Computed values

Sr2ZnAsN (space group P21/m); r²SCAN+rVV10; cell volume per atom: 22 A^3/atom
K2AsH (space group Cmcm, orthorhombic); r²SCAN; ΔE_f: -0.5 eV atom⁻¹
SrEr2O4 (space group Pnma, orthorhombic); r²SCAN; ΔE_f: -3.7 eV atom⁻¹
SrNb31N32 (space group Pm-3m, cubic); r²SCAN; magnetization M: 0.0 μB/atom
GdCo2Ni2B (space group Cmm2, orthorhombic), (001)-oriented surface; r²SCAN; surface energy: 2.0 J m-2
Li2Mn3I8 (space group R-3m, rhombohedral); r²SCAN+rVV10; highest magnetic moment on any atom: 4.55 μB; magnetic polarization J: 0.00 T; FM stabilisation energy against the most favourable competing order: -3.9 meV per magnetic atom
α-copper(I) tetrachloroaluminate; HSE; calculated smallest direct band-gap energy E_g,dir: 4.63 eV [experiment: optical gap = 4.3 eV (powder, diffuse reflectance edge)]
Zr6MnBi2 (space group P-62m, hexagonal); r²SCAN; cell volume per atom: 23 A^3/atom
PdSe (palladium(II) selenide) (space group P42/m, tetragonal); r²SCAN; adsorption energy E_ads of H at the r2SCAN level: -0.20 eV
defect chalcopyrite cadmium gallium selenide, neutral v_Ga center, Ga-rich; r²SCAN+rVV10; defect formation enthalpy ΔH_f: 3.8 eV
K2PtC2 (space group P-3m1); r²SCAN+rVV10; modulus of rigidity (G): 20 GPa; Young modulus: 53 GPa
K2FeF5 (space group C2/m, monoclinic), neutral v_Fe center; r²SCAN+U; change in total cell magnetization due to one vacancy: 2 μB